Computed values

Within BLYP, neutral antisite rhodium on the gallium sublattice (RhGa) in cubic GaRh4LiO8 [F-43m] (supercell of 56 atoms) is found to have a calculated largest energy gap near the Fermi level of 0.487 eV and a calculated gap between the highest occupied and lowest unoccupied levels of 0.000 eV.
Within rSCAN, Si substituting for Ga (next to 3 As and 1 P) in Ga3Al3P2As4 [Pmm2] (1 in 6) is found to have a calculated largest energy gap near the Fermi level of 1.531 eV and a calculated gap between the highest occupied and lowest unoccupied levels of 0.000 eV.
A neutral S vacancy (site 2 of 3) in InGaS3 [P61] (30-atom cell) was studied in RS-DDH, where its calculated largest energy gap near the Fermi level equals 2.937 eV and its calculated gap between the highest occupied and lowest unoccupied levels equals 2.937 eV. Experiment gives undoped InGaS3 (P61) a band gap of 2.73 eV (imaging spectroscopic ellipsometry).
Within HSE06, a neutral Se-on-Be antisite (site 2 of 2) in Be3ZnS2Se2 [Cmm2] (32-atom cell) is found to have a calculated largest energy gap near the Fermi level of 2.024 eV and a calculated gap between the highest occupied and lowest unoccupied levels of 2.024 eV.